We ran PBEsol on SrTiZn4Sb4 (space group P2/m) and found that its theoretical band gap is 0.00 eV.
We ran HSE06@PBE on Mg2HfZrO6 (space group P4/mmm) and found that its theoretical smallest direct gap is 2.631 eV.
As measured, Cd0.25Zn0.75S (alloy, P63mc) has a band gap of 3.2 eV (film, optical absorption). We ran PBEsol on CdZn3S4 (space group Pm) and found that its theoretical band gap is 1.68 eV.
We ran RPBE on Ba2Sn (space group Pnma) (uniaxially strained by +1.5% along [001]) and found that its volume is 46.5 Å³/atom.
When LiAgIn2Se4 (space group I-4) is calculated with PBE, the formation energy is -0.66 eV/atom.
We ran PBE0 on rubidium tetrachloropalladate (space group P4/mmm) (+2.4% (001) biaxial strain) and found that its theoretical band gap is 3.91 eV.
When TiSnS3Se (space group P3m1) (+2.4% (0001) biaxial strain) is calculated with MACE-MPA-0+D3(BJ) (machine-learned potential), the energy relative to the unstrained cell is 11.32 meV/atom and the mean in-plane stress, positive in tension is 3.376 GPa.
When TiTa2NbC4 (space group Cmmm) (+0.8% (001) biaxial strain) is calculated with LDA, the density of states within about 0.2 eV of the Fermi level is 0.324 states/eV per atom, the energy relative to the unstrained cell is 2.804 meV/atom and the mean in-plane stress, positive in tension is 5.449 GPa.
We ran r²SCAN on VW2N3 (space group Amm2) and found that its longest distance from N to its first shell of neighbours is 2.178 Å.
When MgZnSn2O6 (space group R3) is calculated with rigid-ion Morse (force field), the elastic constant C44 is 47.17 GPa, the Poisson's ratio (Hill average) is 0.312, the longitudinal speed of sound in a polycrystal is 6.158 km/s, the transverse speed of sound in a polycrystal is 3.221 km/s and the elastic Debye temperature is 477.6 K.
When TiVO4 (space group Cmmm) (uniaxially strained by +3% along [001]) is calculated with optB88-vdW, the theoretical band gap is 0.00 eV.
When Mg3HgO4 (space group Cmmm) (ε_biax = -2.25% in the (100) plane, all other strains zero) is calculated with HSE06@PBE, the theoretical smallest direct gap is 2.645 eV.
When AgBiO2 (space group P4mm) is calculated with r²SCAN, the hole mass (harmonic mean over directions) is 0.613 m_e.
We ran MACE-MPA-0 (machine-learned potential) on Sr2ScSbO6 (space group I4/m) (remark: without LO-TO splitting) and found that its highest zone-center phonon is 739 cm-1.
We ran PBE on cubic cesium antimonide (uniaxially strained by -2% along [110]) (remark: doubtful) and found that its hole mass (harmonic mean over directions) is 0.720 m_e.
We ran r2SCAN+D4 on hexagonal lanthanum oxide (ε_biax = +1.5% in the (10-10) plane, all other strains zero) (remark: doubtful) and found that its hole mass (harmonic mean over directions) is 2.051 m_e.